Calculated properties

monoclinic Hf5C3Ta2 (No. 12), at 3 GPa
functional: DFT-LDA
volume per atom: 14.9 Å^3/atom

TiNiSi2 (P4/mmm), -3% biaxial strain in the (001) plane
functional: PET-OMat-S (machine-learned potential)
volume per atom: 12.4 Å^3/atom

Ga3AlO6 (R32)
functional: SevenNet-l3i5 (machine-learned potential)
volume per atom: 9.7 Å^3/atom

Rb4Au6S5 (P31m)
functional: PW91
volume per atom: 32.0 Å^3/atom
measured: Rb4Au6S5 (P-62c): volume = 28.63 Å³/atom (diffraction)

LiMnAsO4 (I-4), +1.6% uniaxial strain along [001]
functional: PET-OMat-S (machine-learned potential)
volume per atom: 14.3 Å^3/atom

PtNi3 (Pmmm), +0.8% uniaxial strain along [010]
functional: MEAM (force field)
volume per atom: 12.0 Å^3/atom

tetragonal Li2BiNbSe6 (No. 83)
functional: DFT (PBEsol)
volume per atom: 25.3 Å^3/atom

Hg3Se2Te (P3m1)
functional: PET-OMat-S (machine-learned potential)
volume per atom: 32.9 Å^3/atom

tetragonal MgO (No. 136)
functional: DFT (PBEsol)
volume per atom: 12.4 Å^3/atom
measured: MgO (Fm-3m): volume = 9.34 Å³/atom (diffraction)

trigonal MgZnSSe (No. 156), at 3 GPa
functional: SevenNet-0 (machine-learned potential)
volume per atom: 22.3 Å^3/atom

cubic CdAg (No. 221)
functional: SCAN
volume per atom: 18.4 Å^3/atom
measured: volume = 18.46 Å³/atom (diffraction)

monoclinic ZrTi3Si3Ge (No. 6), under biaxial strain of +3.6% in the (001) plane
functional: DFT (PBEsol)
volume per atom: 16.2 Å^3/atom